Calculated properties

At the AM05 level, trigonal Au4Ga3Pb3 (space group P3m1, trigonal) shows a volume of 22.8 Å³/atom. At the DFT (r2SCAN) level, tetragonal Fe4GaPt4 (space group I4/mmm, tetragonal) shows a volume of 13.9 Å³/atom. At the DFT (PBEsol) level, tetragonal CoRhSi2Sr2 (space group P-4m2, tetragonal) (+1.2% biaxial strain in the (001) plane) shows a volume of 23.0 Å³/atom. As measured, C4H7I2NS2 (Cc) has a volume of 15.58 Å³/atom (293 K, diffraction). According to DFT (r2SCAN), monoclinic C4H7I2NS2 (space group Cc, monoclinic) has a volume of 15.9 Å³/atom. According to rVV10, CH3SiNO (space group Pnma) has a volume of 12.2 Å³/atom. At the r²SCAN+SOC level, tetragonal Al4La2Li3Mg (space group P-4m2, tetragonal) shows a volume of 22.5 Å³/atom. At the DFT (PBEsol) level, tetragonal AlInSe2 (space group I-42d, tetragonal) (at 2 GPa) shows a volume of 24.6 Å³/atom. At the vdW-DF level, monoclinic Au5Pd4 (space group C2/m, monoclinic) shows a volume of 18.0 Å³/atom. Experimentally, B2Ti (P6/mmm) has a volume of 8.55 Å³/atom (diffraction). At the PET-OMat-S (machine-learned potential) level, rhombohedral B2Ti (space group R-3m, rhombohedral) shows a volume of 9.3 Å³/atom. When Ag3O4P (P-43n) is measured, the volume is 13.68 Å³/atom (diffraction). According to PBEsol+D3(BJ), cubic Ag3O4P (space group P-43m, cubic) has a volume of 13.7 Å³/atom. According to DFT (r2SCAN), SbNO (space group I212121) (-1.5% uniaxial strain along [001]) has a volume of 19.9 Å³/atom. According to DFT (PBEsol), tetragonal GeP4PbZn2 (space group I-4, tetragonal) has a volume of 21.6 Å³/atom. When Sr3SiO (Pnma) is measured, the volume is 25.54 Å³/atom (diffraction). According to DFT (LDA), cubic antiperovskite Sr3SiO (space group Pm-3m) has a volume of 24.1 Å³/atom. When MgMoN2 (P63/mmc) is measured, the volume is 9.68 Å³/atom (298 K, diffraction). At the MS2 level, MgMoN2 (space group P63/mmc) shows a volume of 9.6 Å³/atom. According to hybrid DFT (HSE06), K2TaBr6 (space group Fm-3m) has a volume of 33.0 Å³/atom. At the PET-OMat-S (machine-learned potential) level, HfSb (space group P213) shows a volume of 22.3 Å³/atom. At the r²SCAN+rVV10 level, O1-NiO2 (space group P-3m1, trigonal) (-1.6% uniaxial strain along [1-100]) shows a volume of 9.5 Å³/atom. At the DFT (PBEsol) level, normal spinel Mg2O4Sn shows a volume of 11.3 Å³/atom. According to PET-OMAD-S (machine-learned potential), rhombohedral Al4CdSb4Te (space group R3m, rhombohedral) has a volume of 30.0 Å³/atom. According to PET-OMat-S (machine-learned potential), tetragonal AsFe2Ni9 (space group P4/mmm, tetragonal) has a volume of 11.2 Å³/atom. At the DFT (PBEsol) level, cubic AgAs4BC4 (space group P-43m, cubic) shows a volume of 30.0 Å³/atom. At the DFT (LDA) level, MnPtCu2 (space group P4/mmm) shows a volume of 12.5 Å³/atom. According to PET-OMat-S (machine-learned potential), orthorhombic Co6FeMn (space group Cmmm, orthorhombic) has a volume of 10.3 Å³/atom. According to MACE-MPA-0 (machine-learned potential), cubic MoRhTi2 (space group Fm-3m, cubic) has a volume of 15.1 Å³/atom. According to PET-OMat-S (machine-learned potential), trigonal Ir2Mo3NiSi3 (space group P3m1, trigonal) has a volume of 16.1 Å³/atom. At the PET-OMAD-S (machine-learned potential) level, orthorhombic CLa3P (space group Cmcm, orthorhombic) shows a volume of 23.1 Å³/atom. Measurements on MnSi (P213) find a volume of 11.82 Å³/atom (diffraction). According to DFT (PBEsol), B20 MnSi (space group P213) has a volume of 11.2 Å³/atom. At the MACE-MPA-0 (machine-learned potential) level, Nb2AlGa (space group C2/c) shows a volume of 16.7 Å³/atom. At the PET-OMat-S (machine-learned potential) level, orthorhombic Cd3Se4Sn (space group Cmmm, orthorhombic) shows a volume of 24.7 Å³/atom. At the DFT (PBEsol) level, tetragonal CGa2Sc4 (space group I4/mmm, tetragonal) shows a volume of 18.8 Å³/atom. At the DFT (PBEsol) level, cubic Al2Np (space group Fd-3m, cubic) shows a volume of 18.6 Å³/atom. According to DFT (r2SCAN), trigonal C3Mo2Ta4 (space group P3m1, trigonal) has a volume of 13.3 Å³/atom.